Computed values

| formula | space group | system | method | polycrystalline longitudinal sound velocity [km/s] | transverse acoustic velocity vT in polycrystalline form [km/s] | Debye temperature from elastic constants [K] | lab value |
|---|---|---|---|---|---|---|---|
| In3 Li1 | Pm-3m | - | DFT (PBEsol) | 3.001 | 1.429 | 169.6 | - |
| N1 Rh1 Ru3 | Pm-3m | - | DFT-LDA | 6.959 | 3.786 | 547.7 | - |
| Fe1 Pt3 | Pm-3m | on the lattice of Pt3Sn | DFT (PBE) | 3.411 | 1.790 | 233.1 | - |
| Ni1 Si1 V1 | F-43m | on the lattice of TaNiSi | PET-OMat-S (machine-learned potential) | 5.883 | 3.409 | 455.8 | - |
| Ru | Fm-3m | - | CHGNet 0.3.0 (machine-learned potential) | 5.337 | 1.910 | 268.3 | Ru (P63/mmc): longitudinal speed of sound = 6728 m/s (polycrystal, 293 K); Ru (hcp, P63/mmc): transverse speed of sound = 3740 m/s, or 3.74 km/s; Ru (hexagonal, P63/mmc): Debye temperature = 600 K (approximate) |
| Ba3 Ca1 H8 | Pm-3m | - | PET-MAD-S 1.6+D3(BJ) (machine-learned potential) | 4.372 | 2.788 | 345.9 | - |
| Pr3InO | Pm-3m | - | MACE-MPA-0 (machine-learned potential) | 4.387 | 2.475 | 278.8 | - |
| rock salt SnP | - | - | PET-OMAD-S (machine-learned potential) | 4.781 | 2.701 | 324.6 | - |
| Ca1 Li1 Zn2 | F-43m | - | MACE-MPA-0 (machine-learned potential) | 3.508 | 1.373 | 174.0 | - |
| rock salt LaN | Fm-3m | - | DFT (PBE) | 5.597 | 3.152 | 393.5 | Debye temperature = 300 K (B1, calorimetric, computed per mole of metal atoms only, low-temperature specific heat) |
| rock-salt InN | Fm-3m | on the lattice of ScN | CHGNet 0.3.0 (machine-learned potential) | 6.680 | 2.592 | 386.9 | unstrained InN (P63mc): Debye temperature = 660 K (298 K) |
| Ga1 In3 N4 | Pm-3m | - | DFT (PBE) | 6.111 | 3.512 | 502.1 | - |
| C15 ScAl2 | Fd-3m | - | CHGNet 0.3.0 (machine-learned potential) | 5.370 | 2.010 | 258.6 | - |
| rock salt KBr | - | - | SevenNet-0 (machine-learned potential) | 2.427 | 1.560 | 151.2 | longitudinal speed of sound = 3.08 km/s (at 298 K), transverse speed of sound = 1.7 km/s (at 298 K), Debye temperature = 177 K (representative value) |
| ZnHg3Se4 | P-43m | - | Stillinger-Weber (force field) | 3.309 | 1.662 | 185.6 | - |
| Ge1 Hf1 O4 | F-43m | - | SevenNet-l3i5 (machine-learned potential) | 5.771 | 2.282 | 261.1 | - |
| B1 LiCl | - | - | MACE-MPA-0 (machine-learned potential) | 5.841 | 3.281 | 419.4 | longitudinal speed of sound = 5.26 km/s (NaCl structure, polycrystal, derived from elastic constants and density, VRH average), transverse speed of sound = 3.108 km/s (rock salt, 300 K, Hill average of measured single-crystal constants, ultrasonic pulse), Debye temperature = 398 K (300 K, from elastic constants, elastic origin inferred) |
| In1 O3 Sc1 | Pm-3m | - | MACE-MPA-0 (machine-learned potential) | 6.072 | 3.103 | 432.4 | - |
| IrLi3N | Pm-3m | - | SevenNet-0 (machine-learned potential) | 3.083 | 1.705 | 250.2 | - |
| Al4 As5 Ga1 | Imm2 | - | DFT-LDA | 5.653 | 3.191 | 374.8 | - |
| cubic CdSe | F-43m | - | PET-OMAD-S (machine-learned potential) | 3.534 | 1.605 | 177.1 | CdSe (P63mc): longitudinal speed of sound = 3.86 km/s (300 K), Debye temperature = 181 K; CdSe (hexagonal, class 6mm, P63mc): transverse speed of sound = 1540 m/s (piezoelectrically stiffened shear mode v4D) |
| awaruite (FeNi3) | - | - | SevenNet-0 (machine-learned potential) | 5.323 | 2.501 | 376.4 | FeNi3 (phase not stated): Debye temperature = 400 K (calorimetric, approximate value, specific heat) |
| Cu | Fm-3m | - | CHGNet 0.3.0 (machine-learned potential) | 4.879 | 1.867 | 276.7 | longitudinal speed of sound = 4759 m/s, or 4.759 km/s (293 K), transverse speed of sound = 2.325 km/s (polycrystal, 295 K), Debye temperature = 343 K (calorimetric, low temperature) |
| Al3 As1 P1 Sb1 | Imm2 | - | DFT (PBEsol) | 5.750 | 3.199 | 367.7 | - |
| Ag1 Al1 Li2 | F-43m | - | PET-OMAD-S (machine-learned potential) | 4.644 | 2.555 | 342.8 | - |
| rock salt PbSe | Fm-3m | - | DFT-LDA | 3.379 | 1.905 | 210.2 | longitudinal speed of sound = 3200 m/s (300 K, ultrasonic pulse-echo), transverse speed of sound = 1750 m/s (300 K, ultrasonic pulse-echo), Debye temperature = 153 K (rock salt, ceramic, calorimetric, low-temperature heat capacity) |
| CuHf | Pm-3m | - | PET-OMat-S (machine-learned potential) | 3.700 | 1.566 | 205.3 | - |
| Fe | Fm-3m | - | MACE-MPA-0 (machine-learned potential) | 4.277 | 2.899 | 432.7 | Fe (856-layer polytype, Im-3m): Debye temperature = 455 K (calorimetric, from temperature where cv = 2.856R); Fe (Im-3m): longitudinal speed of sound = 5957 m/s, or 5.957 km/s (293 K), transverse speed of sound = 3230 m/s (from measured elastic properties) |
| cubic perovskite PbMoO3 | - | - | SevenNet-l3i5 (machine-learned potential) | 4.830 | 1.878 | 264.2 | - |
| Mg1 Se4 Zn3 | Pm-3m | - | DFT (PBE) | 4.655 | 2.646 | 322.3 | - |
| α-Li2O | - | - | PET-OMAD-S+D3(BJ) (machine-learned potential) | 9.540 | 6.020 | 1005 | - |
| NaCl-type ScSb | - | - | MACE-MPA-0 (machine-learned potential) | 4.704 | 2.731 | 306.3 | - |